Simulation summary

crystal & space group & system & theory & remark & result & experiment \\
\hline
PtAuRuAl & Pmmm & at 9 GPa & LDA & - & volume 14.0 Å³ per atom & - \\
In2Ga4N3Sb3 & No. 8 & - & r²SCAN & - & energy of formation 0.02 eV per atom & - \\
C & Fd-3m & - & LDA & - & volume 5.5 Å³ per atom & volume 5.67 Å³/atom (323 K, diffraction) \\
NiP2O6 & P-31m & - & LDA & not the ground state & volume 8.2 Å³ per atom & - \\
PbSe & No. 225 & in the CaSe lattice & GGA-PBE & doubtful: the gap is so narrow that the bands may be crossed or inverted & calculated smallest direct gap 0.027 eV & unstrained PbSe (rocksalt, Fm-3m): smallest direct gap 0.29 eV (300 K, direct) \\
PbGeSTe & Pmmn & - & GGA-PBE & doubtful & mean electron mass 0.15 electron masses & - \\
ZnMn2Te3 & No. 164 & uniaxial [0001] strain of -1.5%, laterally clamped & GGA-PBEsol & - & density of states within about 0.2 eV of the Fermi level 0.511 states/eV per atom; spin polarisation near the Fermi level -4.87 %; largest spin moment on one atom 3.630 μB & - \\
NbSe2 & - & sheet & MS2 & - & density of states within about 0.2 eV of the Fermi level 0.863 states/eV per atom & - \\
ordered Cd0.5Zn0.5Se & No. 115 & ε_biax = +3% in the (001) plane, all other strains zero & r²SCAN & - & mean distance to the nearest neighbour 2.567 Å; shortest distance from Zn to its first shell of neighbours 2.527 Å; longest distance from Zn to its first shell of neighbours 2.527 Å & - \\
ordered In0.5Ga0.5S & No. 23 & - & GGA-PBE & - & calculated band gap 0.00 eV & - \\
Zn2SiO4 & No. 122 & +3.6% uniaxial strain parallel to [001] & rigid-ion Morse (force field) & - & volume 11.3 Å³ per atom & unstrained Zn2SiO4 (R-3): volume 12.52 Å³/atom (diffraction) \\
CrZrN2 & No. 164 & - & GGA-PBE & not the ground state & density of states within about 0.2 eV of the Fermi level 0.314 states/eV per atom; mean Fermi velocity 3.718 10⁵ m/s; spin polarisation near the Fermi level 42.27 %; largest spin moment on one atom 2.503 μB & - \\